At the DFT (PBEsol) level, rock-salt CdS (Fm3̄m, #225) (remark: without LO-TO splitting) shows an ω_max(Γ) of 143 cm-1. As measured, CdS (F-43m) has a highest zone-centre phonon of 246 cm⁻¹ (film, 4.1 nm, 100 K, in situ resonant Raman). At the DFT (PBE) level, tetragonal ZnAl₂ (I4/mmm, #139) (at a pressure of 4 GPa) (remark: without LO-TO splitting) shows an ω_max(Γ) of 292 cm-1. According to PW91, tetragonal Ba₂TiTaO₆ (P4/mmm, #123) (remark: without LO-TO splitting) has an ω_max(Γ) of 580 cm-1. At the r2SCAN meta-GGA level, Cs3Bi2Br9 (P-3m1) (remark: without LO-TO splitting) shows an ω_max(Γ) of 190 cm-1. In experiments on it, the highest zone-centre phonon is 191.1 cm⁻¹ (powder, 295 K, Raman scattering). According to r2SCAN meta-GGA, orthorhombic InGaP₂ (Pmn2₁, #31) (-2.25% equibiaxial strain in (001), other strain components zero) (remark: without LO-TO splitting) has an ω_max(Γ) of 392 cm-1. Experimentally, unstrained InGaP2 (alloy, F-43m) has a highest zone-centre phonon of 372 cm⁻¹ (infrared transmission). At the DFT (PBEsol) level, cubic Mg₃As₂ (Pn3̄m, #224) (biaxial ε∥ = +0.8%, (001) plane) (remark: without LO-TO splitting) shows an ω_max(Γ) of 355 cm-1. According to SevenNet-l3i5 (machine-learned potential), rhombohedral BaSrNI (R3m, #160) (remark: without LO-TO splitting) has an ω_max(Γ) of 307 cm-1. According to MACE-MPA-0 (machine-learned potential), monoclinic Si₃GeSn₂ (Cm, #8) (remark: without LO-TO splitting) has an ω_max(Γ) of 381 cm-1. At the SevenNet-l3i5 (machine-learned potential) level, Co4AgCu3 (I4/mmm) (remark: without LO-TO splitting) shows an ω_max(Γ) of 302 cm-1. According to PET-OMat-S (machine-learned potential), monoclinic FeCo₂Ni (C2/m, #12) (remark: without LO-TO splitting) has an ω_max(Γ) of 278 cm-1. At the DFT (PBE) level, hexagonal ZnLa₂P₂Te (P6̄m2, #187) (remark: without LO-TO splitting) shows an ω_max(Γ) of 417 cm-1. According to DFT (PBEsol), CuO (P42/mmc) (remark: doubtful; without LO-TO splitting) has an ω_max(Γ) of 538 cm-1. Measurements on CuO (monoclinic tenorite, C2/c) find a highest zone-centre phonon of 633.5 cm⁻¹ (powder, in situ Raman). At the r2SCAN meta-GGA level, cubic Rb₂PtI₆ (Fm3̄m, #225) (+3% equibiaxial strain in (001), other strain components zero) (remark: without LO-TO splitting) shows an ω_max(Γ) of 175 cm-1. According to DFT (PBE), B4 ZnO (remark: without LO-TO splitting) has an ω_max(Γ) of 509 cm-1. Measurements on ZnO (P63mc) find a highest zone-centre phonon of 551.7 cm⁻¹ (single crystal, 10 K, inelastic neutron scattering). At the DFT (PBE) level, CsPbCl₂Br perovskite (P4/mmm, #123) (remark: without LO-TO splitting) shows an ω_max(Γ) of 106 cm-1. At the PET-OMAD-S (machine-learned potential) level, monoclinic InGa₃Al₃Sb₇ (Cm, #8) (remark: without LO-TO splitting) shows an ω_max(Γ) of 316 cm-1.